{"compound": "KC", "space_group": "F-43m", "method": "PET-OMAD-S (machine-learned potential)", "volume [Å³/atom]": 33.2, "lab value": "KC (C2/m): volume = 32.07 Å³/atom (diffraction)"}
{"compound": "HfSn2S5Se", "system": "sheet, -2.4% biaxial strain in its plane", "method": "PBE0@PBE", "calculated smallest direct gap [eV]": 2.673}
{"compound": "monoclinic WTaCSi", "space_group": "C2/m, monoclinic", "system": "biaxially strained by +2.4% in the (001) plane, cell otherwise fixed", "method": "DFT (PBE)", "calculated band gap [eV]": 0.00}
{"compound": "monoclinic Mo2SiGe3", "space_group": "Pm, monoclinic", "system": "at 15 GPa", "method": "DFT (PBE)", "volume [Å³/atom]": 14.5}
{"compound": "orthorhombic Sc2CdS4", "space_group": "Ama2, orthorhombic", "method": "DFT-LDA", "volume [Å³/atom]": 21.2}
{"compound": "Ag3CdNiSe4", "space_group": "P-43m", "system": "+0.5% uniaxial strain along [001]", "method": "DFT (PBE)", "net moment [μB/atom]": 0.12}
{"compound": "orthorhombic HfZrSr2O6", "space_group": "Pmm2, orthorhombic", "method": "DFT (PBEsol)", "volume [Å³/atom]": 14.0}
{"compound": "orthorhombic Ge3Si5", "space_group": "Pmm2, orthorhombic", "method": "GFN1-xTB (tight binding)", "remark": "without LO-TO splitting", "top optical phonon [cm-1]": 440}
{"compound": "hexagonal FeAuP", "space_group": "P-62m, hexagonal", "method": "DFT (PBE)", "density [g/cm³]": 10.23, "mean distance to the nearest neighbour [Å]": 2.360, "lattice constant a [Å]": 6.817, "lattice constant c [Å]": 3.434, "mean distance from the Au site to its 4 nearest neighbours [Å]": 2.536}
{"compound": "monoclinic Bi2SbGaTe6", "space_group": "Cm, monoclinic", "system": "biaxially strained by +1.5% in the (100) plane, cell otherwise fixed", "method": "DFT-LDA", "remark": "doubtful", "density of states within about 0.2 eV of the Fermi level [states/eV per atom]": 0.112}
{"compound": "hexagonal rubidium nickel trichloride", "space_group": "P6_3/mmc, hexagonal", "system": "ε_biax = -1.5% in the (0001) plane", "method": "SevenNet-l3i5 (machine-learned potential)", "lowest optical phonon at the zone centre (negative if imaginary) [cm⁻¹]": 41.54}
{"compound": "cubic Na3SbSe3", "space_group": "P2_13, cubic", "method": "PET-OMAD-S (machine-learned potential)", "energy of formation [eV/atom]": -0.82}
{"compound": "rhombohedral ReSTe", "space_group": "R3m, rhombohedral", "method": "rVV10", "energy of formation [eV/atom]": -0.01}
{"compound": "hexagonal dimanganese phosphide", "system": "in the unit cell of Ru2P", "method": "DFT (PBE)", "density of states within about 0.2 eV of the Fermi level [states/eV per atom]": 0.829, "spin polarisation near the Fermi level [%]": -44.82, "largest spin moment on one atom [μB]": 2.963, "lab value": "unstrained Mn2P (hexagonal, P-62m): ordered moment = 1.68 μB (for Mn, 4.2 K, Mn II site)"}
{"compound": "Ce2TeI2", "system": "sheet, on the lattice of La2TeI2", "method": "DFT-LDA", "net moment [μB/atom]": 0.42}
{"compound": "tetragonal TiZrCa2O6", "space_group": "P4mm, tetragonal", "method": "DFT (PBEsol)", "static permittivity": 25.9}
{"compound": "PbAl2SnO6", "space_group": "R32", "method": "DFT (PBE)", "energy of formation [eV/atom]": -1.97}
{"compound": "AlSb", "space_group": "F-43m", "system": "-1.5% biaxial strain in the (001) plane", "method": "DFT-LDA", "static permittivity": 12.9, "lab value": "unstrained AlSb (F-43m): static permittivity = 11 (300 K)"}
{"compound": "monoclinic Zn5CdMg2O8", "space_group": "Cm, monoclinic", "method": "r2SCAN meta-GGA", "energy of formation [eV/atom]": -1.90}
{"compound": "rhombohedral NiRuGe4", "space_group": "R-3m, rhombohedral", "method": "r2SCAN+rVV10", "density of states within about 0.2 eV of the Fermi level [states/eV per atom]": 0.427}
{"compound": "monoclinic HfWO4", "space_group": "P2/c, monoclinic", "method": "MACE-MPA-0 (machine-learned potential)", "remark": "doubtful: it relaxed to a cell whose proportions differ from the given one's by over 8%", "bulk modulus [GPa]": 172}
{"compound": "rhombohedral silver cobaltite", "space_group": "R-3m, rhombohedral", "system": "+0.75% [0001] uniaxial strain", "method": "r2SCAN meta-GGA", "energy relative to the unstrained cell [meV/atom]": 0.687, "uniaxial stress, positive in tension [GPa]": 2.709}
{"compound": "orthorhombic Ti3ZrO8", "space_group": "C222, orthorhombic", "system": "+1.5% [010] uniaxial strain", "method": "MACE-MPA-0 (machine-learned potential)", "volume [Å³/atom]": 12.7}
{"compound": "tetragonal Zr2CaBaO6", "space_group": "P4/mmm, tetragonal", "method": "BLYP", "volume [Å³/atom]": 15.2}
{"compound": "cubic TiHfLaKO6", "space_group": "F-43m, cubic", "system": "at 9 GPa", "method": "r2SCAN meta-GGA", "remark": "doubtful", "mean electron mass [m_e]": 0.63}
{"compound": "trigonal SnSSe", "space_group": "P3m1, trigonal", "method": "r2SCAN+rVV10", "elastic constant C33 [GPa]": 28.17, "elastic constant C44 [GPa]": 8.31, "Poisson's ratio (Hill average)": 0.248}
{"compound": "trigonal Mo3WS7Te", "space_group": "P3m1, trigonal", "system": "ε_biax = -2% in the (0001) plane", "method": "PBE+D3(BJ)", "strain normal to the (0001) plane [%]": 0.720}
{"compound": "rhombohedral In3BP2As2", "space_group": "R3m, rhombohedral", "method": "PET-OMAD-S (machine-learned potential)", "remark": "without LO-TO splitting", "top optical phonon [cm-1]": 690}
{"compound": "Zr2NbN3", "space_group": "I4/mmm", "system": "+0.5% uniaxial strain along [001]", "method": "DFT (PBE)", "volume [Å³/atom]": 11.7}
{"compound": "monoclinic SnGe2Si3N8", "space_group": "Pm, monoclinic", "system": "biaxially strained by +2.4% in the (001) plane, cell otherwise fixed", "method": "DFT (PBEsol)", "mean distance to the nearest neighbour [Å]": 1.795, "shortest distance from N to its first shell of neighbours [Å]": 1.698, "longest distance from N to its first shell of neighbours [Å]": 2.022}
{"compound": "4H-zinc monosulfide", "method": "DFT-LDA", "calculated band gap [eV]": 2.00, "lab value": "band gap = 3.85 eV (4H)"}
{"compound": "Mg2LaNi9", "space_group": "R-3m", "system": "+0.5% biaxial strain in the (0001) plane", "method": "DFT (PBEsol)", "density of states within about 0.4 eV of the Fermi level [states/eV per atom]": 1.027, "largest spin moment on one atom [μB]": 0.270, "energy relative to the unstrained cell [meV/atom]": 0.443, "mean in-plane stress, positive in tension [GPa]": 1.331}